Simulation summary

Q: What does DFT (r2SCAN) give for a (010) slab of orthorhombic nickel palladium telluride (NiPd2Te2) (#72) (slab: large)?
A: The O adsorption energy (r2SCAN) is 2.48 eV.

Task: estimate the DFT (r2SCAN) result for the (31-2) surface of Cu10Cd3Zn2Sn5S20 (C2) (remark: may be polar).
Answer: E_surf 0.51 J/m²

Task: estimate the DFT (r2SCAN) result for Mn2RuSi (I-4m2).
Answer: mean energy for a set of vacant lattice sites 1.55 eV

Task: estimate the DFT (r2SCAN) result for the (31-1) surface of Ti2V2C3 (C2/m).
Answer: work function 4.14 eV

Q: What does r2SCAN+rVV10 give for a (100) slab of cubic copper hafnium telluride (Cu4HfTe4) (#215)?
A: The E_surf is 0.45 J/m².

Q: What does DFT (r2SCAN) give for tetragonal Sc-Pd-Ag compound ScPdAg2 (#139)?
A: The average volume per atom is 17.1 A^3/atom.

Task: estimate the DFT (r2SCAN) result for a (103) slab of tetragonal holmium iron germanide (HoFe2Ge2) (#139).
Answer: adsorption energy of the undissociated H2O molecule with the r²SCAN meta-GGA -0.86 eV

Task: estimate the DFT (r2SCAN) result for rhombohedral barium copper arsenide (BaCu4As2) (#166).
Answer: average volume per atom 17.8 A^3/atom
In experiments on BaCu4As2 (R-3m), the volume is 18.09 Å³/atom (diffraction).

Task: estimate the r2SCAN0 result for rock-salt CaO (Fm-3m).
Answer: heat of formation -3.21 eV atom⁻¹
When CaO (Fm-3m) is measured, the formation enthalpy is -635 kJ/mol (298 K, Kubaschewski thermochemical tables).

Task: estimate the DFT (r2SCAN) result for cubic niobium arsenide (NbAs) (#225) (ISPIN = 1).
Answer: heat of formation -0.34 eV atom⁻¹

Q: What does learned potential, on a structure that it relaxed and DFT didn't give for a (20-1) slab of monoclinic PdSiSe3 (#12) (slab: large)?
A: The E_ads(O) from an ML potential on its own relaxed geometry without DFT relaxation is 1.57 eV, the adsorption energy of CO predicted by a machine-learned interatomic potential on its own optimized structure, with no DFT optimization is -0.12 eV and the E_ads(O) − E_ads(CO) (ML potential energies and geometry, not DFT-relaxed) is 1.69 eV.

Q: What does DFT (r2SCAN) give for a (20-23) slab of hexagonal Ti-Mn-Fe compound Ti2MnFe3 (#194)?
A: The E_surf is 2.55 J/m².

Q: What does DFT (r2SCAN) give for a (102) slab of monoclinic CuLaTeS (#14)?
A: The E_surf is 0.53 J/m².

Q: What does r2SCAN+U+rVV10 give for a (11-3) slab of monoclinic vanadium molybdenum oxide (VMoO2) (#7)?
A: The E_surf is 1.58 J/m².

Task: estimate the DFT (r2SCAN) result for orthorhombic bismuth vanadium oxide (BiV3O9) (#20).
Answer: crystal density 4.22 g/cm³, E_compound − E_competing phases 44 meV atom⁻¹ and E_coh 5.49 eV atom⁻¹

Task: estimate the DFT (r2SCAN) result for the (201) surface of Ca2SiB2O7 (P-421m).
Answer: ionization potential (IP) 6.48 eV